DFT results

vacancy-ordered double perovskite Cs2MoCl6, neutral interstitial cesium, 36 atoms per supercell, pure elements as reference | PBEsol (remark: doubtful: it includes the strain energy of another functional's geometry) | formation energy -2.43 eV
Cs2PtCl3Br3 (space group R3m, No. 160) | r2SCAN+D3(BJ) (remark: doubtful) | hole eff. mass (directional harmonic avg.) 1.878 m0
ZrGe5N8 (space group R-3m), neutral N interstitial, 28-atom cell | LDA | computed largest gap near EF 0.784 eV | computed gap between the highest occupied and lowest unoccupied levels 0.000 eV
ThNi2 (space group Fd-3m, No. 227), substitutional platinum impurity at the nickel site, 1/16 substitution | PET-OMat-S (machine-learned potential) | substitutional energy -1.16 eV
SnGeSeO3, sheet | HSE06 | computed Eg 3.17 eV
zinc-blende CdTe (space group F-43m, No. 216), neutral vacancy on the cadmium sublattice, 32-atom simulation cell | PBE+D4 (remark: doubtful) | net spin magnetic moment per cell 0.130 Bohr magnetons | largest atomic spin magnetic moment 0.010 Bohr magnetons
In3GaSeS3 (space group Pm, No. 6) | PBE+D3(BJ) | hole eff. mass (directional harmonic avg.) 0.241 m0 | VRH shear modulus G 16.86 GPa | VRH Young's modulus 42.47 GPa | maximum zone-centre vibrational frequency of the computational cell 312.3 1/cm | excess enthalpy over a mechanical mixture of Pm In3GaSe4 and Pm In3GaS4 3.648 meV/atom
GeS, substitutional arsenic impurity at the sulfur site in a sheet, 1/16 substitution | PBEsol (remark: doubtful) | net spin magnetic moment per cell 0.490 Bohr magnetons | largest atomic spin magnetic moment 0.056 Bohr magnetons
HfZrSi2 (space group Pmn21, No. 31) | PBEsol | average volume per atom 17.0 Å³ per atom
W3PdGe2Si3 (space group Fmm2) | PBE (remark: doubtful: the cell and its end members may not have kept one structure) | excess enthalpy over a mechanical mixture of I4mm WGeSi and I4mm WPdSi 94.88 meV/atom
HfTiSi2 (space group Pmc21, No. 26) | PBE | average DOS within approximately ±0.4 eV of the Fermi level 0.342 states/eV per atom
Bi3SbTe6 (space group Pm) | PBE+D3(BJ) | unit-cell parameter a 7.547 Å | length of lattice vector b 4.353 Å | unit-cell parameter c 10.35 Å | crystallographic density Dx 7.625 g/cm3 | mean nearest-neighbour distance 3.065 Å | conventional unit cell angle β 104.0 degrees
hcp In(0001) surface, slab thickness = 7.9 Å | PBEsol (remark: doubtful) | WF 4.07 eV; vs experimental value: In (phase not stated): work function 4.12 eV (polycrystal or average over low-index faces)
Bi4PO4Cl(010) surface (space group C2/m, No. 12), slab thickness = 7.7 Å | PBE | electron affinity (EA) 3.43 eV
Cs3HBr2 (space group P-6m2, No. 187) | HSE06@PBE | computed smallest direct gap 3.952 eV
InGaAlSb3 (space group P3m1, No. 156), neutral vacancy on the gallium sublattice, 24-atom simulation cell | PBEsol | average outward displacement of the defect's nearest neighbors -0.284 Å | max. displacement of host atoms 0.382 Å
Ba2CaTa3O9 (space group P-3m1) | SevenNet-l3i5 (machine-learned potential) | VRH shear modulus G 65.83 GPa | VRH Young's modulus 176.3 GPa | maximum zone-centre vibrational frequency of the computational cell 651.5 1/cm | excess enthalpy over a mechanical mixture of Pm-3m BaTaO3 and Pm-3m CaTaO3 3.645 meV/atom | Poisson's ratio (Voigt–Reuss–Hill average) 0.339 | aggregate compressional wave velocity VP 5.790 km/s
PtNiCuZn (space group Pmm2), (110) surface, 8.7 Å film | PBE | E_surf 1.28 J/m2
Ba6N2BiSb (space group P-6m2, No. 187) | PBEsol (remark: doubtful: it includes the strain energy of another functional's geometry) | excess enthalpy over a mechanical mixture of P63/mmc Ba3NSb and P63/mmc Ba3NBi 0.798 meV/atom
Al2NP(11-20) surface (space group R3m, No. 160), slab thickness = 8.7 Å | PBE | E_surf 0.42 J/m2
NaMgF3(001) surface (space group Pnma, No. 62), slab thickness = 10.7 Å | r²SCAN | electron affinity (EA) 1.56 eV
FeCoSeTe (space group Pmm2, No. 25) | rev-vdW-DF2 | unit-cell parameter a 3.716 Å | length of lattice vector b 3.723 Å | unit-cell parameter c 5.653 Å | crystallographic density Dx 6.823 g/cm3 | mean nearest-neighbour distance 2.334 Å | average layer-to-layer distance 5.653 Å
ScAlO3(100) surface (space group C2/m, No. 12), slab thickness = 6.2 Å | PBEsol | mean nearest-neighbour distance 1.829 Å | film thickness t from the outermost nuclear positions 4.048 Å | min. internuclear distance 1.767 Å
Sn3ZnO4 (space group Pmm2), sheet, 2 layers | PBE+D3(BJ) | cleavage energy Ecl 0.45 J/m2
TaC (space group P63mc) | r2SCAN+rVV10 | average DOS within approximately ±0.4 eV of the Fermi level 0.320 states/eV per atom
WMoSe2Te2 (space group P3m1, No. 156), substitutional antimony impurity at the tungsten site, 1/4 substitution | r2SCAN+D3(BJ) | unit-cell parameter a 3.475 Å | unit-cell parameter c 13.59 Å | mean dopant-site bond length (CN = 6) 2.854 Å | lattice volume change on a per-atom basis 3.479 %
FeNiB2 (space group Pmn21), C substituting for B (next to 2 B, 3 Fe and 4 Ni), 1 in 16 | PBE | substitutional energy 1.96 eV
ScInZr2N4 (space group R3m), Ga substituting for In, 1 in 4 | PET-OMAD-S (machine-learned potential) | substitutional energy -0.46 eV
Ag, (111)-oriented film, ca. 12 Å thick, outermost silver exchanged for copper | PW91 | average DOS within approximately ±0.2 eV of the Fermi level 0.307 states/eV per atom
stibnite Sb2S3, ultrathin sheet, 1L nanosheet | LDA | E_vac − E_VBM 5.56 eV
In2SeS (space group P63mc) | PBE+D3 | computed Eg 0.53 eV
monoclinic HfO2(010) surface, slab thickness = 10.4 Å | HSE06@PBE | computed smallest direct gap 3.310 eV; vs experimental value: bulk HfO2 (monoclinic, P21/c): smallest direct gap 5.61 eV (powder, 300 K, diffuse reflectance)